Simulation summary

HSE03 predicts that AlCo<sub>3</sub> in P4/mmm has a calculated energy gap of 0.00 eV.

SCAN predicts that CaMgMo2N6 in P1 (+2% biaxial strain in the (010) plane, other dimensions held) has an electron effective mass of 0.88 m_e.

SCAN gives LiScO<sub>2</sub> in P6<sub>3</sub>/mmc a hole conductivity effective mass (directional harmonic mean) of 1.177 m_e.

rMS-RPBEl gives Nb<sub>2</sub>Ti<sub>2</sub>Ge<sub>3</sub> in R-3m a calculated energy gap of 0.00 eV.

GGA-PBEsol predicts that CuFe<sub>2</sub>Zr<sub>2</sub> in C2/c (remark: without LO-TO splitting) has a maximum zone-center phonon frequency (no LO-TO splitting) of 306 cm-1.

r2SCAN meta-GGA predicts that β-HgS in F-43m (uniaxial strain ∥ [111]: -3.6%, transverse dimensions constant) has an average nearest-neighbor distance ⟨d<sub>NN</sub>⟩ of 2.538 Å, a shortest S–neighbor distance in the first coordination shell of 2.538 Å and a longest S bond length in the first coordination shell of 2.555 Å.

In experiments on unstrained SnAu5 (ζ', hcp, R32), the density is 17.08 g/cm³. In experiments on unstrained SnAu5 (R32), a = 5.092, c = 14.333 Å (diffraction). r2SCAN meta-GGA gives ζ′-SnAu<sub>5</sub> (biaxially strained by +3% in the (0001) plane) a lattice constant a of 5.284 Å, a c lattice constant of 13.99 Å, a theoretical density of 16.25 g cm⁻³, an average nearest-neighbor distance ⟨d<sub>NN</sub>⟩ of 2.904 Å, a shortest Au–neighbor distance in the first coordination shell of 2.898 Å and a longest Au bond length in the first coordination shell of 3.089 Å.

r2SCAN meta-GGA gives CuAs<sub>2</sub>O<sub>6</sub> in P-1 (lattice fixed to that of CuV<sub>2</sub>O<sub>6</sub>) a net magnetization of 0.11 μB/atom.